| Formula | Symmetry | System | Method | ΔH$_{f}$ [eV/atom] | expt. |
|---|---|---|---|---|---|
| Bi$_{3}$O$_{7}$Sb | P$\bar{1}$, #2 | - | r²SCAN | -1.42 | - |
| HNOSn | Cmc2$_{1}$, #36 | - | HSE06+D3 | -0.61 | - |
| Na$_{2}$S$_{3}$Sn$_{2}$ | Cm, #8 | - | r2SCAN+rVV10 | -0.89 | - |
| Sc2O2S | P63/mmc | - | r²SCAN | -3.33 | formation enthalpy -1828 kJ/mol (hexagonal, 298 K) |
| beta-cristobalite O$_{2}$Si | I$\bar{4}$2d, #122 | - | HSE06 | -2.93 | O2Si (alpha, P3121): formation enthalpy -910.94 kJ/mol (298 K) |
| BaBi$_{2}$ | P2$_{1}$/c, #14 | non-spin-polarized | r2SCAN+rVV10 | -0.69 | - |
| Bi$_{2}$O$_{6}$W | Aea2, #41 | - | HSE06 | -1.65 | Bi2O6W (Pca21): formation enthalpy -1441 kJ/mol (oxide-melt solution calorimetry) |
| Ge$_{2}$Si$_{6}$TiV$_{3}$ | C222, #21 | - | r²SCAN | -0.36 | - |